First-principles data

In2NP (P3m1), +1.6% uniaxial strain along [1-100], other dimensions held by MACE-MPA-0 (machine-learned potential) => energy relative to the unstrained cell 2.052 meV/atom, uniaxial stress, positive in tension 1.973 GPa
InGa3N3As (P3m1), -1.2% uniaxial strain along [0001] by MS2 => density of states within about 0.2 eV of the Fermi level 0.108 states/eV per atom
W4S5Se3 (Pm, no. 6), Pm order with 45% unlike pairs by GGA-PBEsol (remark: doubtful: it includes the strain energy of another functional's geometry) => energy of formation -0.79 eV per atom
SnGeSe2 (P4/mmm, no. 123) by GGA-PBEsol => volume 23.9 Å³ per atom
SiSe2 (Pa-3, no. 205) by PBEsol+D3 => volume 18.8 Å³ per atom [expt.: SiSe2 (Ibam): volume 28.28 Å³/atom (diffraction)]
TaHf2NbGe4 (Pmmm) by PET-OMat-S (machine-learned potential) => shear modulus (Hill average) 39.68 GPa, Young's modulus (Hill average) 108.1 GPa
epsilon-Ag3Sn, +2.4% biaxial strain in the (001) plane, other dimensions held by GGA-PBEsol => mean in-plane stress, positive in tension 4.497 GPa
Ga3Al2NAs4 (R3m, no. 160) by GGA-PBE => density 4.499 g/cm³, mean distance to the nearest neighbour 2.329 Å, lattice constant a 3.922 Å, lattice constant c 47.95 Å, mean distance from the N site to its 4 nearest neighbours 2.230 Å
Zn2PbGeO6 (R3, no. 146) by GGA-PBEsol => mean electron mass 0.15 electron masses
WMoSe2Te2 (P3m1, no. 156), -1.5% uniaxial strain along [11-20] by rev-vdW-DF2 => lattice constant a 3.413 Å, lattice constant c 13.63 Å, density 8.449 g/cm³, mean distance to the nearest neighbour 2.606 Å, shortest distance from W to its first shell of neighbours 2.554 Å, longest distance from W to its first shell of neighbours 2.730 Å
Zn8S7Se (P3m1), +1.5% biaxial strain in the (0001) plane, other dimensions held by GGA-PBE => computed band gap 1.42 eV
Zn3SiO5 (P4/nmm), -0.5% biaxial strain in the (001) plane by GGA-PBE => computed smallest direct gap 1.767 eV
Tl5AgSe3 (P-62m, no. 189) by GGA-PBE (remark: doubtful) => lattice constant c 4.365 Å
BiI (P63/mmc, no. 194) by LDA (remark: doubtful) => density of states within about 0.2 eV of the Fermi level 1.038 states/eV per atom
ZrTi2N3 (Immm, no. 71), -1% biaxial strain in the (001) plane by r²SCAN => longest distance from N to its first shell of neighbours 2.235 Å, strain normal to the (001) plane 0.668 %
LuSnAlC2 (P-4m2) by optB88-vdW => density of states within about 0.2 eV of the Fermi level 0.458 states/eV per atom
K3ZnH5 (I4/mcm, no. 140), -0.75% biaxial strain in the (100) plane by GGA-PBEsol => volume 16.3 Å³ per atom [expt.: unstrained K3ZnH5 (I4/mcm): volume 17.83 Å³/atom (diffraction)]
ScBiO2Te (I4mm), -3% biaxial strain in the (110) plane, other dimensions held by PET-OMAD-S (machine-learned potential) => energy relative to the unstrained cell 22.11 meV/atom, mean in-plane stress, positive in tension -7.101 GPa
CuBr2 (P4/mmm, no. 123) by PBE+D3(BJ) => mean Fermi velocity 4.661 10⁵ m/s, elastic constant C11 116.1 GPa, elastic constant C12 39.77 GPa, elastic constant C13 -1.22 GPa, elastic constant C33 18.54 GPa, elastic constant C44 -2.49 GPa
8H-SiC, +1.5% uniaxial strain along [11-20] by Tersoff (force field) => energy relative to the unstrained cell 3.231 meV/atom, uniaxial stress, positive in tension 6.649 GPa
rock-salt PbTe (Fm-3m) by r²SCAN => volume 34.9 Å³ per atom [expt.: volume 33.61 Å³/atom (298 K, diffraction)]
Ga4Se3S (P3m1) by PET-OMAD-S+D3(BJ) (machine-learned potential) => energy of formation -0.56 eV per atom
TaNb2C3 (Immm, no. 71), +0.5% biaxial strain in the (001) plane by SevenNet-0 (machine-learned potential) => energy relative to the unstrained cell 0.826 meV/atom, mean in-plane stress, positive in tension 2.321 GPa
hexagonal diamond Sn by PET-MAD-S 1.6 (machine-learned potential) => bulk modulus 39 GPa [expt.: Sn (β, I41/amd): bulk modulus 58.2 GPa (293 K)]